Computed values

When ordered InP0.75Sb0.25 [I-42m, no. 121] is calculated with GFN1-xTB (tight binding), the V/N is 28.1 A^3/atom.
We ran optB88-vdW on BiSbTe3 [P2/m, no. 10] (external pressure of 1.5 GPa) and found that its V/N is 34.1 A^3/atom.
As measured, unstrained SrCuO2 (phase not stated) has an optical gap of 1.8 eV. When infinite-layer SrCuO2 [P4/mmm] (-0.8% biaxial strain in the (001) plane) is calculated with LDA, the theoretical band gap is 0.00 eV.
When Ba2AgCuP2 [P-6m2] is calculated with r²SCAN+rVV10, the mean density of states in a window of roughly ±0.2 eV centred on EF is 0.054 states/eV per atom.
We ran PBE0-1/3+SOC on Na3H2F [Immm, no. 71] and found that its Debye temperature ΘD from the average sound velocity is 498.2 K.
We ran r²SCAN+SOC on AgCu2Ti [I-4m2, no. 119] and found that its ΔEf is 0.07 eV/atom.
When Zn2SiO4 (R-3) at ambient pressure is measured, the volume is 12.46 Å³/atom (diffraction). When zinc orthosilicate phase II (external pressure of 9 GPa) is calculated with PET-OMAD-S (machine-learned potential), the V/N is 10.7 A^3/atom.
We ran r²SCAN on Zn3In2O6 [R3m, no. 160] and found that its V/N is 12.7 A^3/atom.